HSE06@PBE gives a (0001) slab of Y2O3 (yttria) (R-3c, No. 167) (7.6 Å thick film) an electron affinity of 1.09 eV. As measured, Y2O3 (Ia-3) has an electron affinity of 1.84 eV.

PW91 predicts that a (100) slab of α-PbO2-type stannic oxide (7.2 Å thick film) has an ionization potential of 7.82 eV. When SnO2 (rutile, P42/mnm) is measured, the ionisation energy is 8.5 eV.

PBE predicts that a (110) slab of HfPtS2Se2 (Imm2, No. 44) (5.3 Å thick film) has an electron affinity of 5.27 eV.

PBE predicts that the (10-10) surface of TiReSi (P-62m) (19.5 Å film) (remark: doubtful: it includes the strain energy of another functional's geometry) has a surface energy of 2.92 J/m².

PBE gives a (10-11) slab of ilmenite nickel(II) titanate (8.4 Å thick film) a surface energy of 1.07 J/m².

PBEsol predicts that ScInGaAlO6 (R3, No. 146) has a mean electronic relative permittivity of 4.415, a long-wavelength refractive index (mean over directions) of 2.101 and a birefringence (extraordinary less ordinary index) of -0.076.

SevenNet-l3i5 (machine-learned potential) gives MnNiAl (P63/mmc) (remark: without LO-TO splitting) a top optical phonon of 367 cm⁻¹.

SevenNet-0 (machine-learned potential) predicts that Ga4Al4N5P3 (Pm) has a bulk modulus of 102 GPa.

PBE gives the (001) surface of MnP-type NiSi (Pnma) (13.8 Å film) a density of states within about 0.2 eV of the Fermi level of 0.386 states/eV per atom.

LDA gives a free-standing 2D crystal of PbSn2O3 (P2_1/m, No. 11) (N = 2 layers) an ionization potential of 4.17 eV.

Stillinger-Weber (force field) predicts that ordered ZnTe0.75Se0.25 (P-43m, No. 215) has a bulk modulus of 64 GPa.

PBE predicts that a (001) slab of orthorhombic copper monosulfide (13.7 Å thick film) has a work function of 3.77 eV.

LDA predicts that a free-standing 2D crystal of SnSb2Te4 (R-3m, No. 166) (N = 2 layers) has an electron affinity of 4.53 eV.

r2SCAN+D4 gives ordered GaTe0.5Se0.5 (P-6m2, No. 187) a bulk modulus of 27 GPa.

SCAN gives ordered Ga0.75Al0.25As (I222, No. 23) (ε_biaxial = +0.5%, strain plane (100)) a theoretical widest gap near the Fermi level of 0.952 eV and a theoretical gap between filled and empty levels of 0.952 eV. When Ga0.75Al0.25As (alloy, F-43m) is measured, the band gap is 1.81 eV (film, 300 K, direct, reflectivity).

r2SCAN+SOC predicts that a (11-20) slab of α-molybdenum diboride (9.1 Å thick film) has a density of states within about 0.2 eV of the Fermi level of 0.455 states/eV per atom.